Simulation summary

TiGeO4 [F-43m, #216] (at a pressure of 6 GPa) was studied in MACE-MPA-0+D3(BJ) (machine-learned potential), where its volume per atom equals 21.7 Å³ per atom.
LaYAl2O6 [P4/mmm, #123] was studied in RPBE, where its computed band-gap energy equals 3.12 eV.
LaScTa2O8 [Cm] (+1.5% biaxial strain in the (001) plane, other dimensions held) was studied in PBEsol, where its energy relative to the unstrained structure equals 4.985 meV atom⁻¹ and its average in-plane normal stress (+ tensile, − compressive) equals 3.895 GPa.
marcasite FeS2 [Pnnm] was studied in PET-MAD-S 1.6+D3(BJ) (machine-learned potential), where its lowest Γ-point phonon frequency excluding acoustic modes (imaginary reported as negative) equals 201.3 cm-1.
Within PBE, Ge3Si7 [R3m, #160] is found to have a volume per atom of 21.4 Å³ per atom.
Within PBEsol, HgZnTe2 [R3m] (+1.2% biaxial strain in the (0001) plane) is found to have an a of 4.501 Å, a c of 21.66 Å, a theoretical density of 6.833 g/cc, an avg. NN distance r_NN of 2.690 Å, a distance from tellurium to the closest atom in its first coordination shell of 2.629 Å and a longest Te bond length in the first coordination shell of 2.805 Å.
willemite-II Si3N4 was studied in r2SCANh, where its computed band-gap energy equals 5.51 eV. Measurements on Si3N4 (cubic spinel, Fd-3m) find a band gap of 4.8 eV (powder, soft X-ray absorption and emission spectroscopy).
Within MACE-MPA-0 (machine-learned potential), Ag2CuSn3 [P6_3/mmc, #194] is found to have a G_VRH of 10.75 GPa, a VRH-averaged elastic modulus E of 30.21 GPa, a stiffness matrix element C11 of 63.98 GPa, a stiffness matrix element C12 of 57.13 GPa, a stiffness matrix element C13 of 37.59 GPa and a stiffness matrix element C33 of 88.39 GPa.